When orthorhombic KCuHfS3 (Cmcm) is calculated with HSE06 hybrid DFT, the lattice constant a is 3.722 Å, the lattice constant b is 14.22 Å, the lattice constant c is 9.732 Å, the density is 4.864 g/cm³, the mean distance to the nearest neighbour is 2.489 Å and the mean distance from Cu to its 4 nearest neighbours is 2.305 Å. In experiments on it, a = 3.717, b = 14.011, c = 9.766 Å (database listing of the structure in Z. Kristallogr. NCS 213, on the paper's own axes).

When In-site Ir in alpha-copper indium diselenide (sublattice concentration 1/8) is calculated with r2SCAN meta-GGA, the lattice constant a is 5.809 Å, the lattice constant c is 11.41 Å, the mean distance from the doped site to its 4 nearest neighbours is 2.419 Å and the change in volume per atom is -2.146 %.

When Au substituting for Zn (site 2 of 3) in Ca2Pt3PdZn4 (P-4m2) (1 in 16) is calculated with r2SCAN meta-GGA, the lattice constant a is 4.151 Å, the lattice constant c is 10.73 Å, the mean distance from the doped site to its 4 nearest neighbours is 2.693 Å and the change in volume per atom is 0.423 %.

We ran r2SCAN+rVV10 on Hf3PtS8 (P-3m1) and found that its lattice constant a is 3.601 Å and its lattice constant c is 22.85 Å.